| formula | symmetry | system | theory | enthalpy of formation [eV atom⁻¹] | observed |
|---|---|---|---|---|---|
| MnCo5Ga6 | Immm | - | r2SCAN | -0.2 | - |
| Ba2CoSi2O7 | P-421m | - | r2SCANh | -3.0 | - |
| Al4Ta11 | P4_2/mnm | - | r2SCAN | -0.2 | - |
| Hf5SrRa4O15 | R-3m | - | r2SCAN | -3.6 | - |
| MgGaO(BO3) | Pnma | - | r2SCAN+rVV10 | -2.6 | - |
| CdMg16Sr7P16 | Cm | no spin | r2SCANh | -1.1 | - |
| Ga2Th | P6/mmm | - | r2SCAN | -0.7 | Ga2Th (I41/amd): formation enthalpy -165.3 kJ/mol, or -0.5711 eV/atom (298.15 K, high-temperature gallium solution calorimetry) |
| NaKSe2O7 | P-1 | - | r2SCAN | -1.2 | - |
| Mg2La2GeO7 | P-42_1m | - | r2SCAN | -3.0 | - |
| GaMnLa3S7 | P6_3 | - | r2SCAN | -2.0 | - |
| BaPt3Ga2 | P6/mmm | - | LDA | -0.8 | - |
| Y7Zr8NbN16 | P-1 | - | r2SCAN | -1.9 | - |
| silver gallium oxide | Pna2_1 | - | r2SCAN | -1.3 | - |
| Ti4ZrN6 | C2/m | - | PBEsol | -1.7 | - |
| ZnIn2S4 | I-4 | - | r2SCAN | -0.8 | - |
| barium tritelluride | P-42_1m | - | r2SCAN+rVV10 | -1.1 | - |
| KP3O8 | P-3 | - | r2SCAN | -2.3 | - |
| CoLa3O7 | Cmcm | - | r2SCAN | -2.8 | - |
| Ga4SnO8 | C2/m | - | r2SCAN | -2.0 | - |
| Mn3Co4Ga | I4/mmm | - | r2SCAN | -0.1 | - |
| 1T-tin(IV) selenide | P-3m1 | - | vdW-DF-cx | -0.3 | formation enthalpy -124.7 kJ/mol (298 K) |
| Y31HfAg32 | Im-3m | - | r2SCAN | -0.3 | - |
| inverse perovskite InSc3N | - | - | PBEsol | -1.2 | - |
| InAsO3 | Pnma | - | HSE06+D3 | -1.4 | - |